Calculated properties

QSGW with the vertex predicts that zinc-blende magnesium selenide has a QP energy gap at the vertex-corrected QSGW level of 4.74 eV and a minimum direct band gap from QSGW with vertex corrections of 4.74 eV. Measurements on it find a band gap of 4.0 eV (zincblende) and a band gap of 4.05 eV (zinc blende, 300 K).
DFT (r2SCAN) predicts that anticotunnite magnesium silicide has a formation energy of -0.1 eV per atom. Experimentally, Mg2Si (cubic, Fm-3m) has a formation enthalpy of -63.59 kJ/mol.
r2SCAN+rVV10 predicts that Rb2PdS8 in I41/acd has a density of 3.03 g/cm³ and an atomisation energy per atom of 3.31 eV per atom.
DFT (r2SCAN) predicts that HfBeB in P63/mmc has a density of 9.78 g/cm³, an energy relative to the most stable decomposition products of 15 meV atom⁻¹, an atomisation energy per atom of 6.10 eV per atom and a D(EF) of 0.32 per eV per atom.
DFT (r2SCAN) predicts that Sc24Ge7N16S in P-6m2 (no spin) has a formation energy of -1.7 eV per atom.
DFT (r2SCAN) predicts that Pr6SiN4 in Cmcm (remark: 4f moments left out; the magnetic order is undecided) has a maximum local magnetic moment of 0.12 μB, a volume magnetization μ0M of 0.05 T and a Fermi-level spin polarization magnitude of 19 %.
DFT (r2SCAN) gives Ti2Si3 in Fmmm an atomic volume of 15 Å³/atom.
DFT (r2SCAN) gives HgCd4S5 in Cmc21 a formation energy of -0.7 eV per atom.
G0W0 with spin-orbit coupling predicts that GeSeS in P21/c has a computed bandgap of 3.1 eV.
hybrid DFT (HSE06) predicts that Zn7Ni8CrO16 in C2/m has an atomic volume of 10 Å³/atom.
DFT (r2SCAN) gives TiSn(BO3)2 in R3 an atomic volume of 12 Å³/atom.
DFT (r2SCAN) predicts that a (100) slab of Bi2Ti4O11 (bismuth tetratitanate) in C2/m has a surface energy of 0.8 J/m².
r2SCAN+rVV10 gives Au2Al2TeSe3 in C2 a computed bandgap of 1.5 eV.
DFT (r2SCAN) predicts that Zr5As2Te4 in C2/m has a computed bandgap of 0.0 eV.
DFT (r2SCAN) gives fluorite-type copper dialuminide an atomic volume of 16 Å³/atom. Experiment gives CuAl2 (I4/mcm) a volume of 14.96 Å³/atom (diffraction).
RPA, on RPBE's structures predicts that the (0001) HfTiInC surface in P-3m1 (sites: 2) has a RPA adsorption energy of CO of -2.38 eV.
DFT (r2SCAN) predicts that La2Ni3Ge in P-6m2 has a density of 7.24 g/cm³, an energy relative to the most stable decomposition products of 30 meV atom⁻¹, an atomisation energy per atom of 4.78 eV per atom and a D(EF) of 0.52 per eV per atom.
DFT (r2SCAN) gives CuSe6Br2 in P-1 a density of 4.67 g/cm³, an energy relative to the most stable decomposition products of 14 meV atom⁻¹ and an atomisation energy per atom of 2.55 eV per atom.
hybrid DFT (HSE06) gives NaGeP in P63mc a computed minimum direct band gap of 2.00 eV and a computed band gap including spin-orbit coupling of 1.09 eV.
DFT (r2SCAN) predicts that Ba3Pt in R-3 has a magnetization M of 0.0 μ_B/atom.
DFT (r2SCAN) predicts that NbTe4 (niobium tetratelluride) in P4/mcc has an atomic volume of 30 Å³/atom. As measured, NbTe4 (P4/mcc) has a volume of 28.88 Å³/atom (diffraction).
DFT (r2SCAN) predicts that Y3CuGe3 in Imm2 has a computed bandgap of 0.0 eV.
DFT (r2SCAN) predicts that Sc6Al2O in P-3m1 has a formation energy of -1.0 eV per atom.
DD-RSH-CAM predicts that PrSF in P4/nmm (remark: 4f levels left out) has a computed Eg^dir − Eg (DD-RSH-CAM) of 0.00 eV.